Computed values

Formula	Space group	experimental value	Method	Volume [Å3/atom]
Ga2GeSe	I-42d	-	HSE06	24.0
Rh5Cr	P-62m	-	MACE-MPA-0 (machine-learned potential)	13.7
AlAg2F5	Immm	-	PBEsol	12.8
Fr2NaFeCl6	Fm-3m	-	r2SCAN	28.6
ordered WSe0.5Te1.5	P2_1/m	-	vdW-DF2	28.7
VOF	P4_12_12	-	HSE06	10.9
MoAlN2	P3m1	-	PBEsol	11.0
BaCaNi4Ge2	P-6m2	-	PBEsol	18.5
PdRb2Cl3I	Amm2	-	PET-OMat-S (machine-learned potential)	37.1
Co5Al	P-62m	-	EAM (force field)	11.8
FeAgO2	C2/c	FeAgO2 (R-3m): volume 12.39 Å³/atom (diffraction)	PBEsol	10.8
Ru3Ta	Pm-3m	-	GAM	14.7
Sr2B4SnPbS12	P-1	-	SevenNet-l3i5+D3(BJ) (machine-learned potential)	22.4
Ga3BNP3	Cm	-	r2SCAN	15.4
TiPt2Ni2Si3	P2	-	PET-OMat-S (machine-learned potential)	13.5
MnCo2Ni5	Fmm2	-	r2SCAN	11.0
CuIr2O6	P4_2/mnm	-	PBEsol	10.3
ordered Hf0.75Ti0.25Se2	P-3m1	-	rev-vdW-DF2	24.0
BiInMnZr6	P-6	-	r2SCAN-L	22.0
Ni2ZrSi2	Fmmm	Ni2ZrSi2 (I4/mmm): volume 13.61 Å³/atom (diffraction)	HSE06	13.5
ZnCd4S3Se2	Cm	-	r2SCAN	25.4
Ni8Co3Fe	P-31m	-	MEAM (force field)	11.1
Ti2V2Cu	Fmmm	-	PET-OMat-S (machine-learned potential)	14.5
Al4GaInAs6	Cm	-	r2SCAN	23.7
Al4NiY2Si2	I4/mmm	-	r2SCAN	17.9
In2Sc3Mg	P4/mmm	-	r2SCAN+rVV10	22.2
CoRu4	R-3m	-	PET-OMat-S (machine-learned potential)	13.3
Sc2GeO5	C2/c	volume 12.69 Å³/atom (diffraction)	PBEsol	12.6
NbSrNO2	I4cm	-	PBEsol	13.1
Zn4Cd2Mg2Te5Se3	Pm	-	PBEsol	28.5
Pt3Fe2Mo	P4/mmm	-	PBEsol	13.9
Ba2SnIn	Cm	-	r2SCAN	47.2